DFT results

r²SCAN+U run on CoF2 in Pa-3 finished: largest local moment = 2.66 Bohr magnetons, μ0M = 0.00 T, energy gain of the FM state over the most stable alternative spin configuration = -15 meV per magnetic atom [observed: CoF2 (P42/mnm): ordered moment = 2.57 μB (for Co, at a low temperature)]
r²SCAN run on triclinic MnCrO3 in P-1 finished: largest local moment = 3.20 Bohr magnetons, μ0M = 0.00 T, energy gain of the FM state over the most stable alternative spin configuration = -65 meV per magnetic atom
r²SCAN run on cubic MnO (manganese(II) oxide) in Pa-3 finished: largest local moment = 3.80 Bohr magnetons, μ0M = 0.00 T, energy gain of the FM state over the most stable alternative spin configuration = -312 meV per magnetic atom [observed: MnO (Fm-3m): ordered moment = 5 μB (for Mn, neutron diffraction)]
GGA-PBE run on cubic MnS (manganese sulfide) in P-43m finished: largest local moment = 3.78 Bohr magnetons, μ0M = 0.67 T [observed: MnS (α, Fm-3m): ordered moment = 5 μB (for Mn, low temperature, neutron diffraction)]
r²SCAN+rVV10 run on monoclinic Fe2VBr6 in P2/m (remark: the magnetic order is undecided) finished: largest local moment = 3.57 Bohr magnetons, μ0M = 0.58 T
r²SCAN run on tetragonal Na2CuF4 in I4/mmm finished: largest local moment = 0.66 Bohr magnetons, μ0M = 0.00 T, energy gain of the FM state over the most stable alternative spin configuration = -43 meV per magnetic atom
r²SCAN run on hexagonal Y2Fe8Co9 in P6/mmm finished: largest local moment = 3.09 Bohr magnetons, μ0M = 1.69 T, absolute value of the spin polarization at EF = 38 %, energy gain of the FM state over the most stable alternative spin configuration = 119 meV per magnetic atom
GGA-PBE run on hexagonal UPdP in P6_3/mmc finished: largest local moment = 2.38 Bohr magnetons, μ0M = 0.61 T, absolute value of the spin polarization at EF = 95 %, energy gain of the FM state over the most stable alternative spin configuration = 37 meV per magnetic atom
r²SCAN+U run on MnScO3 in Pnma finished: largest local moment = 3.32 Bohr magnetons, μ0M = 0.91 T, energy gain of the FM state over the most stable alternative spin configuration = 3 meV per magnetic atom [observed: MnScO3 (hexagonal, P63cm): ordered moment = 4 μB (for Mn, 4.2 K, approximate)]
r²SCAN+U run on monoclinic Li3FePdO5 in C2/m finished: largest local moment = 3.99 Bohr magnetons, μ0M = 0.00 T, energy gain of the FM state over the most stable alternative spin configuration = -1 meV per magnetic atom
r²SCAN run on rhombohedral Li2TlCuF6 in R-3 finished: largest local moment = 1.19 Bohr magnetons, μ0M = 0.00 T, energy gain of the FM state over the most stable alternative spin configuration = -5.3 meV per magnetic atom
r²SCAN+U run on monoclinic CoFeO(AsO4) in C2/c finished: largest local moment = 3.96 Bohr magnetons, μ0M = 0.00 T, energy gain of the FM state over the most stable alternative spin configuration = -63 meV per magnetic atom
r²SCAN+U run on RbFe2F7 in Cm finished: largest local moment = 4.09 Bohr magnetons, μ0M = 0.08 T, absolute value of the spin polarization at EF = 33 %, energy gain of the FM state over the most stable alternative spin configuration = -112 meV per magnetic atom
r²SCAN+U run on tetragonal Sr4Fe3MoO12 in P4/mmm finished: largest local moment = 3.98 Bohr magnetons, μ0M = 0.19 T, energy gain of the FM state over the most stable alternative spin configuration = -43 meV per magnetic atom
r²SCAN run on tetragonal AlReTcO6 in P4_2nm finished: largest local moment = 1.08 Bohr magnetons, μ0M = 0.00 T
r²SCAN+U run on monoclinic Fe2OF4 in C2/m finished: largest local moment = 3.92 Bohr magnetons, μ0M = 0.00 T, energy gain of the FM state over the most stable alternative spin configuration = -195 meV per magnetic atom
GGA-PBE run on Ge2VO6 in P42/mnm finished: largest local moment = 0.76 Bohr magnetons, μ0M = 0.00 T, energy gain of the FM state over the most stable alternative spin configuration = -19 meV per magnetic atom
r²SCAN+rVV10 run on tetragonal YbCrSb in P4/nmm finished: largest local moment = 3.75 Bohr magnetons, μ0M = 0.00 T, absolute value of the spin polarization at EF = 0.0 %, energy gain of the FM state over the most stable alternative spin configuration = -466 meV per magnetic atom
r²SCAN run on tetragonal CrFe2Ni in P4/mmm finished: largest local moment = 2.93 Bohr magnetons, μ0M = 0.47 T, absolute value of the spin polarization at EF = 79 %
r²SCANh run on trigonal CsFe(SO4)2 in P-3 finished: largest local moment = 4.08 Bohr magnetons, μ0M = 0.00 T, energy gain of the FM state over the most stable alternative spin configuration = -5 meV per magnetic atom
r²SCAN+U run on tetragonal CoF4 (cobalt tetrafluoride) in I4/mmm (remark: the magnetic order is undecided) finished: largest local moment = 2.37 Bohr magnetons, μ0M = 0.00 T, absolute value of the spin polarization at EF = 0.0 %, energy gain of the FM state over the most stable alternative spin configuration = -1.2 meV per magnetic atom
r²SCAN run on Gd2Ir6Cu6Zn5 in R-3m finished: largest local moment = 7.06 Bohr magnetons, μ0M = 0.58 T, absolute value of the spin polarization at EF = 5 %, energy gain of the FM state over the most stable alternative spin configuration = -1 meV per magnetic atom
r²SCAN+rVV10 run on orthorhombic KOsWO6 in Ima2 finished: largest local moment = 1.17 Bohr magnetons, μ0M = 0.00 T, energy gain of the FM state over the most stable alternative spin configuration = -87 meV per magnetic atom
r²SCAN+U run on monoclinic KNa2FeF6 in C2/m finished: largest local moment = 4.02 Bohr magnetons, μ0M = 0.00 T, energy gain of the FM state over the most stable alternative spin configuration = -13 meV per magnetic atom
r²SCAN run on monoclinic Na3CaNi4O8 in C2/m (remark: the magnetic order is undecided) finished: largest local moment = 1.60 Bohr magnetons, μ0M = 0.36 T, absolute value of the spin polarization at EF = 100 %, energy gain of the FM state over the most stable alternative spin configuration = 1 meV per magnetic atom
r²SCAN run on hexagonal TiMnNi2Ga2 in P6_3/mmc finished: largest local moment = 3.37 Bohr magnetons, μ0M = 0.36 T, absolute value of the spin polarization at EF = 3 %, energy gain of the FM state over the most stable alternative spin configuration = 17 meV per magnetic atom
GGA-PBE run on GdScSi in I4/mmm finished: largest local moment = 7.20 Bohr magnetons, μ0M = 1.32 T, absolute value of the spin polarization at EF = 27 %, energy gain of the FM state over the most stable alternative spin configuration = 23 meV per magnetic atom
r²SCAN run on Fe6Rh2N in Cmmm finished: largest local moment = 3.23 Bohr magnetons, μ0M = 2.15 T, absolute value of the spin polarization at EF = 39 %, energy gain of the FM state over the most stable alternative spin configuration = 26.3 meV per magnetic atom
r²SCAN+U run on orthorhombic NiRuO2(OH)2 in Fdd2 finished: largest local moment = 1.65 Bohr magnetons, μ0M = 0.00 T, energy gain of the FM state over the most stable alternative spin configuration = -77 meV per magnetic atom
r²SCAN+U run on FeHfF6 in P-1 (remark: the magnetic order is undecided) finished: largest local moment = 3.49 Bohr magnetons, μ0M = 0.38 T, energy gain of the FM state over the most stable alternative spin configuration = 0.0 meV per magnetic atom
r²SCAN run on cubic Cu3MnRu4O12 in Im-3 finished: largest local moment = 4.55 Bohr magnetons, μ0M = 0.58 T, absolute value of the spin polarization at EF = 100 %
GGA-PBE run on CuSbF7 in Imma finished: largest local moment = 0.65 Bohr magnetons, μ0M = 0.00 T